HSE06 predicts that Al<sub>4</sub>Fe<sub>5</sub>Mn (space group #123) (remark: doubtful: it includes the strain energy of another functional's geometry) has a formation energy from the elements of 0.21 eV atom⁻¹.
PBEsol predicts that OsCdCl<sub>6</sub> (space group #148) has a formation energy from the elements of -0.67 eV atom⁻¹.
LAK predicts that TiSc<sub>2</sub>As<sub>3</sub> (space group #139) (remark: doubtful: it includes the strain energy of another functional's geometry) has a formation energy from the elements of -1.17 eV atom⁻¹.
PET-OMAD-S (machine-learned potential) predicts that TaHf<sub>2</sub>TiSi<sub>4</sub> (space group #47) has a formation energy from the elements of -0.48 eV atom⁻¹.
r2SCAN+D3(BJ) predicts that In4Se5S3 (space group Cm) (Cm order with 33% unlike pairs) has a formation energy from the elements of -0.56 eV atom⁻¹.
PET-OMat-S (machine-learned potential) gives iridium diboride (IrB<sub>2</sub>) (space group #59) a formation energy from the elements of -0.09 eV atom⁻¹.
PBEsol predicts that AuCdF<sub>5</sub> (space group #2) has a formation energy from the elements of -1.51 eV atom⁻¹.
In the lab, Mg2C3 (Pnnm) shows a formation enthalpy of 79.5 kJ/mol (298 K). HSE06 predicts that Mg2C3 (space group C2/m) has a formation energy from the elements of 0.17 eV atom⁻¹.
Experiment gives NiTiO3 (R-3) a formation enthalpy of -1202 kJ/mol (298 K, Kubaschewski's thermochemical tables). r²SCAN predicts that nickel titanate (NiTiO<sub>3</sub>) (space group #155) (ordered R32 structure with 12% unlike-atom pairs) has a formation energy from the elements of -2.39 eV atom⁻¹.
LDA predicts that Sc<sub>3</sub>Y<sub>5</sub>As<sub>2</sub>P<sub>6</sub> (space group #166) (remark: doubtful: it includes the strain energy of another functional's geometry) has a formation energy from the elements of -1.63 eV atom⁻¹.
r²SCAN predicts that trigonal InAsSSe2 (space group P3m1, trigonal) (remark: doubtful: it includes the strain energy of another functional's geometry) has a formation energy from the elements of -0.37 eV atom⁻¹.
r²SCAN predicts that Sn<sub>6</sub>Ge<sub>5</sub>Si (space group #156) has a formation energy from the elements of 0.13 eV atom⁻¹.
MS1 predicts that BaMgSn2O6 (space group R3) has a formation energy from the elements of -2.19 eV atom⁻¹.
HSE06 gives Sn<sub>4</sub>HfS<sub>7</sub>Se<sub>3</sub> (space group #156) (remark: doubtful: it includes the strain energy of another functional's geometry) a formation energy from the elements of -0.64 eV atom⁻¹.
PET-OMAD-S (machine-learned potential) gives V<sub>3</sub>C (space group #62) (remark: doubtful: it relaxed to a cell whose proportions differ from the given one's by over 8%) a formation energy from the elements of -0.40 eV atom⁻¹.
rev-vdW-DF2 predicts that BAl<sub>3</sub>N<sub>3</sub>Sb (space group #156) has a formation energy from the elements of -0.72 eV atom⁻¹.